First-principles data

α-Bi2O3 (space group P2_1/c) by r2SCAN meta-GGA -> bulk modulus 54 GPa [lab value: bulk modulus 85.4 GPa (alpha, monoclinic, powder, 300 K, high-pressure synchrotron XRD)]
Co2TeO6 (space group P4_2/mnm) by r²SCAN+U -> bulk modulus 244 GPa